Simulation summary

| Crystal | Space group | System | Method | Volume [Å³/atom] | experimental value |
|---|---|---|---|---|---|
| TaRu5Si4 | No. 123 | - | BEEF-vdW | 13.3 | - |
| HfNiCuAl | No. 216 | - | HSE06 | 14.3 | - |
| LiBeAs | No. 187 | - | PBEsol | 13.9 | LiBeAs (P4/nmm): volume = 14.57 Å³/atom (diffraction) |
| TiMo3 | No. 225 | - | r²SCAN | 15.6 | - |
| BaHfN2 | I-42d | - | r²SCAN | 19.1 | - |
| TlBiTe2 | No. 160 | - | BEEF-vdW | 38.2 | - |
| Y2Ni2Ga | No. 71 | +1.5% biaxial strain in the (001) plane | r2SCAN+rVV10 | 18.4 | - |
| W2S | No. 129 | - | r2SCAN+rVV10 | 16.3 | - |